Computed values

crystal  symmetry  system  measured  method  remark  calculated band gap [eV]
La2Cl3Br3  Pm  [010], [001] shear strain component = +3.6%  -  PBEsol  -  3.4
CdZn3SSe3  R3m  +2% uniaxial strain along [1-100]  -  PBE0@PBE  -  2.7
InSb (indium antimonide)  -  -  band gap 0.18 eV (cubic, 300 K)  rSCAN  doubtful: so small a gap may close between the k-points  0.0
HfSi3O8  R3m  -  -  WC  -  4.7
TaMo3As4  P-6m2  uniaxial strain ∥ [0001]: +2%, transverse dimensions constant  -  optB88-vdW  -  0.0
Li3AgAuCl5  Imm2  -  -  HSE06  -  2.1
MnZnS2  Cm  -  -  mBJ  -  2.0
cubic barium stannate  Pm-3m  -  band gap 2.99 eV (cubic perovskite, single crystal, 297 K, indirect, optical transmission)  RPBE  -  0.4
beta-GaSe  P63/mmc  -  band gap 2.0 eV  SCAN  -  1.3
CdZn3O4  Pm  -  CdZn3O4 (alloy, P63mc): band gap 2.46 eV (film, near-band-edge luminescence)  PBE  -  0.3
SrZrO3 (SZO)  P4mm  under an applied pressure of 6 GPa  -  GW (G0W0 from PBE)  -  5.0
m-zirconium dioxide  -  -  band gap 5.3 eV  HSE06  -  5.2